{"formula": "MgGeSn2N4", "sg": "C2", "case": "under +4.5% shear between [001] and [010]", "xc": "PBE", "hole effective mass (harmonic mean over directions) [m_e]": 0.845, "energy relative to the unstrained structure [meV per atom]": 3.184, "shear stress [GPa]": 1.482}
{"formula": "Bi4AsO4Br", "sg": "C2/m", "xc": "SevenNet-l3i5 (machine-learned potential)", "frequency of the lowest Γ-point optical mode (negative values denote imaginary frequencies) [cm^-1]": 17.10}
{"formula": "rock-salt calcium selenide", "xc": "GW (G0W0 from PBE)", "computed energy band gap [eV]": 3.70, "experimental value": "band gap = 3.85 eV (NaCl type, single crystal, 2 K, indirect, X conduction band to Gamma valence band)"}
{"formula": "TaK2SbO6", "sg": "P4/mmm", "case": "pressurized to 4 GPa", "xc": "vdW-DF-cx", "V/N [Å3/atom]": 12.6}
{"formula": "ordered Hf0.5Zr0.5O2", "sg": "P-4m2", "xc": "LDA", "a-axis lattice constant [Å]": 3.547, "c-axis length [Å]": 5.107, "D_calc [g/cm³]": 8.624, "average nearest-neighbor distance [Å]": 2.060, "smallest first-neighbour distance of hafnium [Å]": 2.057, "longest center-to-vertex distance in the Hf coordination polyhedron [Å]": 2.322}
{"formula": "TaVCo6", "sg": "P-6m2", "xc": "SevenNet-l3i5 (machine-learned potential)", "V/N [Å3/atom]": 11.5}
{"formula": "Pb2Hg2Mn", "sg": "Fmmm", "xc": "PBE", "density of states within about 0.2 eV of the Fermi energy [states/eV per atom]": 0.582, "electron spin polarization in an energy window around E_F [%]": -13.69, "maximum local spin moment [Bohr magnetons]": 2.945}
{"formula": "rhombohedral gallium trifluoride", "xc": "LDA", "max. Γ phonon freq. (computed cell) [cm^-1]": 623.7}
{"formula": "InHg", "sg": "R-3m", "case": "(0001) in-plane biaxial strain of +2.4%", "xc": "r2SCAN", "remark": "doubtful: the k-mesh, or the interpolation on it, may be too coarse", "V/N [Å3/atom]": 26.1, "experimental value": "unstrained InHg (R-3m): volume = 24.25 Å³/atom (diffraction)"}
{"formula": "GaAl2As3", "sg": "Imm2", "case": "-3.6% uniaxial strain along [100]", "xc": "HSE06", "computed min. direct gap [eV]": 2.164}
{"formula": "WMo3Se8", "sg": "Imm2", "xc": "rev-vdW-DF2", "remark": "doubtful", "hole effective mass (harmonic mean over directions) [m_e]": 0.976}
{"formula": "2H-tin(IV) sulfide", "sg": "P-3m1", "xc": "PBE+D3(BJ)", "frequency of the lowest Γ-point optical mode (negative values denote imaginary frequencies) [cm^-1]": 200.0, "mean high-frequency relative permittivity": 8.063, "orientationally averaged refractive index in the long-wavelength limit": 2.840, "experimental value": "electronic permittivity = 7.6 (in the basal plane), refractive index = 2.72 (CdI2 type, single crystal, at 2100 nm, in the basal plane, 300 K, reflectivity)"}
{"formula": "CdFe5O8", "sg": "I-4m2", "xc": "PBE+U", "V/N [Å3/atom]": 11.8}
{"formula": "MnCrP2O8", "sg": "P2_1/m", "xc": "PBE+U", "formation energy per atom [eV per atom]": -2.50}
{"formula": "ordered TaW0.5Mo1.5", "sg": "Amm2", "case": "under +4.5% shear between [001] and [100]", "xc": "r2SCAN", "density of states within about 0.2 eV of the Fermi energy [states/eV per atom]": 0.485, "energy relative to the unstrained structure [meV per atom]": 12.16, "shear stress [GPa]": 5.245}
{"formula": "PdNi3Ge4", "sg": "Pm", "case": "under +1.5% shear between [001] and [010]", "xc": "PBE", "density of states within about 0.2 eV of the Fermi energy [states/eV per atom]": 0.355, "energy relative to the unstrained structure [meV per atom]": 0.630, "shear stress [GPa]": 0.899}
{"formula": "CsBiRe2O8", "sg": "P-3m1", "case": "-3% biaxial strain in the (0001) plane", "xc": "r2SCAN", "V/N [Å3/atom]": 21.5}
{"formula": "ordered W0.5Mo0.5S0.75Se1.25", "sg": "P3m1", "case": "(0001) in-plane biaxial strain of -2%", "xc": "GLLB-SC", "computed energy band gap [eV]": 1.02}
{"formula": "AgNbZrLi", "sg": "Pmm2", "case": "(100)-plane biaxial strain: +2%, cell clamped out of plane", "xc": "PBEsol+D3(BJ)-ATM", "density of states within about 0.2 eV of the Fermi energy [states/eV per atom]": 0.915, "⟨σ_∥⟩ (tension positive) [GPa]": 4.199}
{"formula": "Au2S", "sg": "Pn-3m", "xc": "PBE", "remark": "without LO-TO splitting", "ω_max(Γ) [cm^-1]": 383}
{"formula": "ordered Zn0.25Cd0.75Te", "sg": "P-43m", "xc": "MACE-MPA-0 (machine-learned potential)", "V/N [Å3/atom]": 34.9}
{"formula": "NbBiBa2O6", "sg": "Amm2", "case": "pressurized to 7.5 GPa", "xc": "RPBE", "computed energy band gap [eV]": 0.00, "experimental value": "NbBiBa2O6 (double perovskite, R-3): band gap = 2.8 eV (film, 300 K, UV-vis-NIR absorption)"}
{"formula": "α-germanium(IV) nitride", "case": "+1.2% uniaxial deformation along [0001]", "xc": "SevenNet-0 (machine-learned potential)", "V/N [Å3/atom]": 12.8}
{"formula": "Zn3S2Te", "sg": "I-4m2", "xc": "Stillinger-Weber (force field)", "c44 [GPa]": 26.62, "ν_H": 0.354, "longitudinal sound speed in the polycrystalline material [km s⁻¹]": 5.229, "polycrystalline transverse sound velocity [km s⁻¹]": 2.484, "Debye characteristic temperature from elastic data [K]": 293.4}
{"formula": "ordered Ge1.5Si1.5N4", "sg": "Cc", "xc": "r2SCAN", "V/N [Å3/atom]": 11.4}
{"formula": "PbSrF4", "sg": "R-3m", "xc": "SevenNet-l3i5 (machine-learned potential)", "V/N [Å3/atom]": 17.4}
{"formula": "Eu3Pt4Ge16", "sg": "I4/mmm", "xc": "PBE+U", "maximum local spin moment [Bohr magnetons]": 6.750}
{"formula": "α-tungsten semicarbide", "sg": "P-3m1", "case": "(0001) in-plane biaxial strain of +0.8%", "xc": "PBEsol", "remark": "without LO-TO splitting", "ω_max(Γ) [cm^-1]": 642}
{"formula": "ordered Sn0.25Ge0.75O2", "sg": "Cmmm", "case": "+2.4% uniaxial deformation along [010]", "xc": "PBEsol", "hole effective mass (harmonic mean over directions) [m_e]": 1.404, "energy relative to the unstrained structure [meV per atom]": 6.665, "uniaxial stress (tension positive) [GPa]": 8.844}
{"formula": "Bi2CuLiS6", "sg": "R3", "case": "(0001)-plane biaxial strain: +2.4%, cell clamped out of plane", "xc": "PBE", "computed energy band gap [eV]": 0.00}
{"formula": "TlBiTe2 (thallium bismuth telluride)", "sg": "R-3m", "xc": "PBE", "Hill-averaged shear modulus G_H [GPa]": 17.18, "Young's modulus (Voigt–Reuss–Hill average) [GPa]": 42.88, "c11 [GPa]": 56.81, "c12 [GPa]": 14.35, "c13 [GPa]": 19.89}
{"formula": "ordered Ba0.5Ca0.5ZrO3", "sg": "P4/mmm", "xc": "PBE", "remark": "doubtful", "hole effective mass (harmonic mean over directions) [m_e]": 1.272}